Calculated properties

[PBE0@PBE] LaBiAl2O6 (I-42m): calculated direct band gap = 4.834 eV
[HSE06@PBE] ordered CdSn0.5Ge0.5O3 (R3): calculated direct band gap = 2.667 eV
[HSE06@PBE] BaMgSe2 (R-3m): calculated direct band gap = 2.750 eV
[GW (G₀W₀@PBE)] Cd3S2Se (P3m1), -3% isotropic strain within the (0001) plane: calculated direct band gap = 1.168 eV
[HSE06@PBE] PbCd6HgSe8 (Pm), +1.5% isotropic strain within the (001) plane: calculated direct band gap = 1.501 eV
[GLLB-SC] ordered Sn0.75Si0.25O2 (C2/m), fixed Ge3SiO8 cell: calculated direct band gap = 5.970 eV
[PBE0] Pb4S3Se (R-3m), at 6 GPa: calculated direct band gap = 1.028 eV
[GW (G₀W₀@PBE)] InGa5P3As3 (Cm), -1.5% isotropic strain within the (001) plane: calculated direct band gap = 1.444 eV
[HSE] BiSbSeTe2 (Cm): calculated direct band gap = 0.226 eV
[GGA-PBEsol] calcium difluoride (CaF2) (Fm-3m): calculated direct band gap = 7.220 eV; vs measured: smallest direct gap = 12.1 eV (far-UV reflectance)
[GLLB-SC] In2AlP3 (P3m1), +2% isotropic strain within the (11-20) plane: calculated direct band gap = 1.641 eV
[GW (G₀W₀@PBE)] barium triselenide (BaSe3) (P-421m): calculated direct band gap = 1.966 eV; vs measured: smallest direct gap = 1.7 eV (powder, optical absorption edge)